First-principles data

Compound & Symmetry & System & Method & Remark & Static dielectric constant & experiment \\
\hline
Ga$_4$AlAs$_5$ (gallium aluminum arsenide) & I-4 & - & DFT-PBEsol & doubtful & 14.8 & - \\
Al$_2$GaP$_2$Sb & I-4m2 & - & DFT-PBEsol & doubtful & 13.0 & - \\
Cd$_4$MgSe$_5$ (cadmium magnesium selenide) & I-4m2 & - & DFT-r2SCAN & - & 9.2 & - \\
BeZnCd$_4$Te$_6$ (beryllium zinc cadmium telluride) & Cm & - & DFT-r2SCAN & - & 10.3 & - \\
CdZnSSe & Cm & at 0.5 GPa & DFT-r2SCAN & - & 9.2 & - \\
rock-salt CaO & - & - & PBEsol+D3(BJ) & - & 14.7 & static permittivity 11.1 (infrared dielectric response) \\
Li3WO3F3 & R3 & - & DFT-PBEsol & - & 10.8 & - \\
LuCsTeSe & R3m & - & DFT-PBEsol & - & 13.4 & - \\